We ran r2SCAN on Pb5Se4Te (R-3m, rhombohedral) (+1% biaxial strain in the (0001) plane) (remark: without LO-TO splitting) and found that its highest-frequency Γ mode without LO–TO splitting is 144 cm^-1.
We ran PET-MAD-S 1.6 (machine-learned potential) on Nb (Fddd) (at 6 GPa) (remark: without LO-TO splitting) and found that its highest-frequency Γ mode without LO–TO splitting is 215 cm^-1.
Measurements on NbAs2 (C2/m) find a highest zone-centre phonon of 300 cm⁻¹ (monoclinic, single crystal, 10 K, polarized Raman scattering). When NbAs2 (niobium diarsenide) (C2/m, monoclinic) is calculated with rev-vdW-DF2 (remark: without LO-TO splitting), the highest-frequency Γ mode without LO–TO splitting is 281 cm^-1.
When ZrPd2O6 (P-31m, trigonal) (+1% uniaxial strain along [1-100], other dimensions held) is calculated with PBEsol (remark: without LO-TO splitting), the highest-frequency Γ mode without LO–TO splitting is 705 cm^-1.
We ran SevenNet-l3i5 (machine-learned potential) on BaPdBi2O6 (R3, rhombohedral) (remark: without LO-TO splitting) and found that its highest-frequency Γ mode without LO–TO splitting is 508 cm^-1.
We ran r2SCAN+D3(BJ) on As2Se3 (arsenic(III) selenide) (P-3m1, trigonal) (remark: without LO-TO splitting) and found that its highest-frequency Γ mode without LO–TO splitting is 260 cm^-1.
When Cs2CoS2F (P-3m1, trigonal) (+2.25% uniaxial strain along [0001], other dimensions held) is calculated with r2SCAN (remark: without LO-TO splitting), the highest-frequency Γ mode without LO–TO splitting is 329 cm^-1.
We ran r2SCAN+D3(BJ) on YSbSe4 (P-1, triclinic) (at 0.5 GPa) (remark: without LO-TO splitting) and found that its highest-frequency Γ mode without LO–TO splitting is 280 cm^-1.
We ran HSE06 on W2TiSiC4 (P3m1, trigonal) (remark: without LO-TO splitting) and found that its highest-frequency Γ mode without LO–TO splitting is 762 cm^-1.
We ran PBEsol on K2HfF4BrCl (Cm, monoclinic) (at 6 GPa) (remark: without LO-TO splitting) and found that its highest-frequency Γ mode without LO–TO splitting is 585 cm^-1.
When La3AsS2 (Immm, orthorhombic) is calculated with PBEsol (remark: without LO-TO splitting), the highest-frequency Γ mode without LO–TO splitting is 246 cm^-1.
When TiCo4Ag3 (I4/mmm, tetragonal) is calculated with PET-OMat-S (machine-learned potential) (remark: without LO-TO splitting), the highest-frequency Γ mode without LO–TO splitting is 252 cm^-1.
When CaF2-type nickel disilicide (+1% biaxial strain in the (001) plane) is calculated with GFN1-xTB (tight binding) (remark: without LO-TO splitting), the highest-frequency Γ mode without LO–TO splitting is 218 cm^-1.
When ottemannite (tin sesquisulfide) (+0.5% uniaxial strain along [010]) is calculated with r2SCAN (remark: without LO-TO splitting), the highest-frequency Γ mode without LO–TO splitting is 318 cm^-1.
We ran PET-MAD-S 1.6 (machine-learned potential) on CaAl3Au4 (P4/mmm) (remark: without LO-TO splitting) and found that its highest-frequency Γ mode without LO–TO splitting is 267 cm^-1.
We ran r2SCAN on NaGaO2 (sodium gallate) (I-42d, tetragonal) (-3% biaxial strain in the (100) plane, other dimensions held) (remark: without LO-TO splitting) and found that its highest-frequency Γ mode without LO–TO splitting is 759 cm^-1.
We ran PET-OMAD-S+D3(BJ) (machine-learned potential) on BiSbSSe2 (P3m1, trigonal) (remark: without LO-TO splitting) and found that its highest-frequency Γ mode without LO–TO splitting is 235 cm^-1.
When BeS (beryllium sulphide) (P-3m1, trigonal) (-2% biaxial strain in the (0001) plane) is calculated with rVV10 (remark: without LO-TO splitting), the highest-frequency Γ mode without LO–TO splitting is 616 cm^-1.
We ran PET-OMat-S (machine-learned potential) on Al2B2N2SbAs (Cm, monoclinic) (remark: without LO-TO splitting) and found that its highest-frequency Γ mode without LO–TO splitting is 791 cm^-1.
When AgHg2ScSe4 (I-42m, tetragonal) is calculated with LDA (remark: without LO-TO splitting), the highest-frequency Γ mode without LO–TO splitting is 282 cm^-1.
When Cs2MoBr5 (P4/mmm) is calculated with r2SCAN (remark: not the ground state; without LO-TO splitting), the highest-frequency Γ mode without LO–TO splitting is 215 cm^-1.
We ran PBEsol on SrCaSc4O8 (F-43m, cubic) (+2.25% biaxial strain in the (110) plane) (remark: without LO-TO splitting) and found that its highest-frequency Γ mode without LO–TO splitting is 617 cm^-1.
We ran LDA+SOC on LaOBr (lanthanum oxybromide) (P4/nmm, tetragonal) (at 1.5 GPa) (remark: without LO-TO splitting) and found that its highest-frequency Γ mode without LO–TO splitting is 455 cm^-1.
We ran HISS on antiperovskite Sc3InN (Pm-3m, cubic) (-1.2% uniaxial strain along [110]) (remark: without LO-TO splitting) and found that its highest-frequency Γ mode without LO–TO splitting is 501 cm^-1.